Simulation summary

With r²SCAN+rVV10, we obtain for In₄Al₂S₉ (indium aluminum sulfide) (space group P6₃cm, #185) a total magnetic moment per atom of 0.00 μ_B/atom. With r²SCAN, we obtain for the (111) facet of ScHf₂ZrN₄ (scandium hafnium zirconium nitride) (space group P4/mmm, #123) a work function Φ of 2.26 eV. Calculations on the (10-11) facet of zirconium(III) nitride (space group P6₃/mmc, #194) with r²SCAN yield a work function Φ of 3.07 eV. Experiment gives ZrN (Fm-3m) a work function of 3.9 eV. With r²SCAN, we obtain for the (001) facet of InAu₂Ag₄NbTi₂ (space group P4/mmm, #123) an E_surf of 0.87 J m-2. With HSE06+D3, we obtain for Al₅BiSb₄ (aluminum bismuth antimonide) (space group R3m, #160) a computed minimum vertical gap between the valence and conduction bands of 1.76 eV, a mass density of 4.82 g cm⁻³ and a signed distance to the hull of all other phases (positive above) of 18 meV per atom. Calculations on Li2MgSn2Te4 (space group R-3m) with r²SCAN+rVV10 yield an ε(0) of 60.1. With r²SCAN, we obtain for WRh2 (space group Pnma) a modulus of rigidity of 150 GPa and a Young's modulus E of 387 GPa. Calculations on Hf₃Al₃C₅ (hafnium aluminum carbide) (space group P6₃/mmc, #194) with r²SCAN, from the Fermi surface yield a mean intraband plasma frequency of 3.63 eV. With r²SCAN, we obtain for Cs3Ge (space group P1) a modulus of rigidity of 1 GPa and a Young's modulus E of 2 GPa. With r²SCAN, we obtain for the Lu-Zr-Cd-Tl compound LuZrCdTl₅ (space group P4/mmm, #123) a formation energy per atom of -0.11 eV/atom. With HSE06, we obtain for Cu4B4TeSe7 (space group P1) an electronic part of the relative permittivity (εel) of 7.80, a frequency of the lowest Γ-point optical mode of 66 1/cm and a highest Γ-point phonon frequency including LO–TO splitting of 652 1/cm. With r²SCAN, we obtain for Mg₇Ge₂Bi₂ (space group P-4m2, #115) (temperature: 300) a r2SCAN BTE lattice thermal conductivity along c at room temperature of 0.96 W m⁻¹ K⁻¹. With a photodiode's simulation (drift-diffusion, with HSE06's gap and carriers and r²SCAN's spectrum), we obtain for CsZnInAs₂ (cesium zinc indium arsenide) (space group I-4m2, #119) a PD bandwidth of 2.03 GHz, a bandwidth-efficiency product (BEP) of 0.74 GHz, a saturation photocurrent density of 630.3 A/cm² and a photodiode quantum efficiency (QE) at 850 nm of 37 %. Calculations on Zn3BeS4 (space group P-43m) with HSE06 yield a computed band gap of 4.02 eV. With r²SCAN+rVV10, we obtain for Ag6GeO4(SeO4) (space group I41/amd) a mass density of 6.84 g cm⁻³, a signed distance to the hull of all other phases (positive above) of -11 meV per atom and an E_coh of 3.71 eV/atom. With HSE06, we obtain for magnesium thioaluminate (space group I-4, #82) a computed minimum vertical gap between the valence and conduction bands of 4.52 eV. Measurements on MgAl2S4 (Pnma) find a band gap of 4.33 eV (single crystal, 13 K, optical absorption). Calculations on rock-salt magnesium monosulfide (space group Fm-3m, #225) with DD-r²SCANH yield a computed band gap of 4.68 eV. With r²SCAN+U, we obtain for Ag₂Ni₃Mn₃FePdP₆O₂₄ (space group C2, #5) (temperature: 300) (remark: without scattering by spins) a largest principal value of the r2SCAN+U BTE lattice thermal conductivity tensor at room temperature of 1.64 W m⁻¹ K⁻¹, an average lattice thermal conductivity of the isotopically pure crystal at room temperature (BTE, r2SCAN+U) of 1.45 W m⁻¹ K⁻¹, a lattice thermal conductivity along the a axis at room temperature from the Boltzmann transport equation with r2SCAN+U of 1.56 W m⁻¹ K⁻¹, a r2SCAN+U phonon thermal conductivity in the b direction at room temperature from the Boltzmann transport equation of 1.19 W m⁻¹ K⁻¹ and a c-axis lattice thermal conductivity at room temperature from the Boltzmann transport equation with r2SCAN+U of 1.52 W m⁻¹ K⁻¹. Calculations on Ti₃AuN (titanium gold nitride) (space group Pm-3m, #221) with PBEsol yield a formation energy per atom of -1.13 eV/atom. With r²SCAN, we obtain for YInN₂ (yttrium indium nitride) (space group P3m1, #156) a formation energy per atom of -0.93 eV/atom. Calculations on Sc₅Zr₂NbP₈ (scandium zirconium niobium phosphide) (space group R3m, #160) with r²SCAN yield a formation energy per atom of -1.53 eV/atom. With r²SCAN+U, we obtain for Sr₂YFeO₆ (strontium yttrium iron oxide) (space group P2₁/c, #14) a bulk elastic modulus of 147 GPa. Calculations on FeRhO₃ (iron rhodium oxide) (space group R3c, #161) (start: r²SCAN) with spin-polarised G0W0 from r²SCAN (with r²SCAN+U's spin-orbit coupling added) yield a G0W0 quasiparticle band gap including spin-orbit coupling (r2SCAN starting point) of 1.84 eV, a CBM spin splitting (G0W0+SOC, r²SCAN starting point) of 0.00 eV and an E(lowest empty d) − E_CBM (G₀W₀/r²SCAN + SOC) of 0.00 eV. Calculations on Na₂LaAgB₂O₆ (space group P2₁/c, #14) with HSE06 yield a computed band gap of 4.15 eV.